1. CuIn2Bi (R3m), pressure: 1.5 GPa: r²SCAN computed band gap 0.0 eV
2. NiC2N2SeS (Cm), parallel spins: HSE highest spin magnetic moment among all atomic sites 1.534 μ_B
3. Ta3Co7MoAl (P3m1): PBEsol+DMFT largest local d moment surviving at long times in the paramagnet 0.303 μ_B, largest instantaneous d-electron local moment 1.751 μ_B, quasiparticle mass renormalization 1.387
4. Si4NbC3N2 (R-3m): r²SCAN ΔH_f 0.0 eV per atom
5. LaNi (Cmcm): GGA-PBEsol average volume per atom 22 Å³ per atom
6. HfRhIn5 (P4/mmm), at 2 GPa: GGA-PBEsol DOS near E_F (about ±0.2 eV) 0.408 states/eV per atom
7. KNaTl2Cl8 (I-4), -3% uniaxial strain along [100]: PBEsol+D3(BJ) computed smallest direct gap 2.067 eV
8. MgSn3O4 (P4mm), pressure: 0.5 GPa: r2SCAN+D3(BJ) relative volume change -2.006 %
9. PbSn2S3 (P-3m1), on the lattice of PbSn2Se3: HSE computed smallest direct gap 0.521 eV
10. Cd5Hg2STe6 (Cm), under biaxial strain of +2.4% in the (001) plane, other dimensions fixed: GW (G0W0 from r2SCAN) computed band gap 0.8 eV
11. NaLi2Rh3S6 (R-3), +0.8% uniaxial deformation along [0001]: DSH computed band gap 2.4 eV
12. Fe2Si (P-3m1), +1.6% uniaxial strain along [0001], other dimensions held: HSE12 computed band gap 0.0 eV
13. W3GaC2 (P63/mmc): r²SCAN ΔH_f 0.2 eV per atom
14. Sr3PbO4 (Pm-3m), at the lattice parameters of Sr3CaO4: GGA-PBEsol shear modulus (VRH average) 59.69 GPa, VRH-averaged elastic modulus E 153.6 GPa, elastic stiffness coefficient c11 236.8 GPa, elastic stiffness coefficient c12 61.46 GPa, elastic stiffness coefficient c44 45.95 GPa
15. Sb3S2 (I4/mmm): LDA (VWN) DOS near E_F (about ±0.2 eV) 0.526 states/eV per atom
16. wurtzite InP, biaxial ε_∥ = -2.4%, (10-10) plane: RS-DDH computed smallest direct gap 1.351 eV [measured: InP (P63mc): band gap = 1.42 eV (nanostructure, 300 K, photoluminescence)]
17. K2Li4LuScSb4 (C2/m): HSE minimum distance from Li to its nearest neighbors 2.635 angstrom, first-shell Li bond distance (max.) 2.709 angstrom
18. Cu4Hg2SnGeSe8 (Amm2), under +1.5% shear between [010] and [100]: r²SCAN E_strained − E_unstrained 0.185 meV/atom, stress in shear 0.190 GPa
19. BaSrCa2P2O (I4mm): r²SCAN computed band gap 1.1 eV
20. Li2AlH5 (P4/mmm): PBEsol+SOC average electron effective mass 0.66 m₀
21. MgNi2O3 (Immm): MACE-MPA-0 (machine-learned potential) Debye temperature (elastic) 640.9 K
22. Cd3Zn2Te4Se (Cm): vdW-DF computed band gap 0.8 eV
23. C10H12N2 (Cc), pressure: 1.5 GPa: r2SCAN0 computed smallest direct gap 4.802 eV
24. Mn4Fe8CoNi (C2): GGA-PBEsol (remark: doubtful) average volume per atom 10 Å³ per atom
25. β′-TaRu, pressure: 4 GPa: r²SCAN a 3.035 angstrom, unit-cell edge length c 3.379 angstrom, crystal density 15.05 g/cm3, mean nearest-neighbour distance 2.731 angstrom, minimum distance from Ta to its nearest neighbors 2.731 angstrom, first-shell Ta bond distance (max.) 3.379 angstrom [measured: TaRu (L1_0, P4/mmm) at ambient pressure: density = 14.83 g/cm³; TaRu (P4/mmm) at ambient pressure: a = 3.02, c = 3.37 Å (diffraction)]
26. PtTaCl6 (C2/m): LDA DOS near E_F (about ±0.2 eV) 0.400 states/eV per atom
27. Co4PdPt3 (P-6m2), at the lattice parameters of Co4Ni3Pd: LDA net magnetization 1.0 μ_B/atom
28. Sr2CoO3H (Immm): HSE net magnetization 0.0 μ_B/atom
29. Ru2CoPt4Ti (P4/mmm): GGA-PBEsol (remark: not the ground state) net magnetization 0.3 μ_B/atom
30. CaSiSeO6 (P312): SevenNet-l3i5 (machine-learned potential) elastic stiffness coefficient c44 44.76 GPa, Poisson's ratio (Voigt–Reuss–Hill average) 0.278, longitudinal acoustic velocity (polycrystalline average) 7.183 km s⁻¹, polycrystalline shear wave velocity 3.982 km s⁻¹, Debye temperature (elastic) 586.7 K
31. Nb2TiWC4 (P3m1): LDA ΔH_f 0.0 eV per atom
32. Al2Se3S2 (Cm): HSE avg. NN distance at the Al site (4 neighbors) 2.341 angstrom